DFT results

Q: What does PET-OMat-S (machine-learned potential) give for cubic Ru3Ga (Fm-3m) (remark: without LO-TO splitting)?
A: The highest optical phonon frequency at Γ is 199 cm⁻¹.

Q: What does GGA-PBE give for orthorhombic CuAsF4 (Cmmm) (under 3 GPa)?
A: The cell volume per atom is 13.7 Å3/atom.

Task: estimate the r²SCAN result for trigonal ordered In0.75Sc0.25N (P3m1).
Answer: computed direct band gap 0.882 eV

Task: estimate the LDA result for rhombohedral Cr2S3 (R-3).
Answer: largest single-site spin moment (m_max) 2.637 Bohr magnetons
Measurements on it find an ordered moment of 1.36 μB (β, for Cr, 4.2 K, Cr II site).

Q: What does MACE-MPA-0 (machine-learned potential) give for orthorhombic Co5Rh (Pmm2)?
A: The compression modulus is 207 GPa.

Q: What does PET-OMat-S (machine-learned potential) give for orthorhombic Nb2O5 (Pmmn) ((010)-plane biaxial strain: -1%)?
A: The strain energy is 1.817 meV atom⁻¹ and the mean in-plane stress σ_∥ (positive = tensile) is -2.044 GPa.

Task: estimate the PBE+D3(BJ) result for gamma-GaSe.
Answer: lattice parameter a 3.780 Å, c lattice constant 23.80 Å, theoretical density 5.032 g/cm3, average nearest-neighbor distance ⟨d_NN⟩ 2.467 Å, shortest Ga–neighbor distance in the first coordination shell 2.451 Å and longest Ga–neighbour distance in the first coordination sphere 2.483 Å
Experiment gives it a = 3.755, c = 23.91 Å (γ (3R)). Experiment gives GaSe (hexagonal, layered) a density of 5.03 g/cm³.

Task: estimate the GGA-PBE result for hcp Zn (P6_3/mmc) (+2% uniaxial deformation along [0001]).
Answer: lowest ω_opt(Γ) (< 0 if imaginary) 62.96 cm⁻¹

Q: What does GGA-PBEsol give for trigonal ordered Mg0.25Zn0.75O (P3m1)?
A: The E_f is -1.80 eV per atom.

Q: What does rSCAN give for trigonal MgLu2C2 (P-3m1)?
A: The cell volume per atom is 15.0 Å3/atom.

Task: estimate the GGA-PBEsol result for wurtzite LiF (P63mc) (-1% biaxial strain in the (11-20) plane) (remark: without LO-TO splitting).
Answer: highest optical phonon frequency at Γ 531 cm⁻¹
Measurements on unstrained LiF (Fm-3m) find a highest zone-centre phonon of 305.2 cm⁻¹.

Task: estimate the HSE06@PBE result for Ga4TeSe3 (P-3m1) (+6.75% shear strain between [11-20] and [0001]).
Answer: computed bandgap 1.28 eV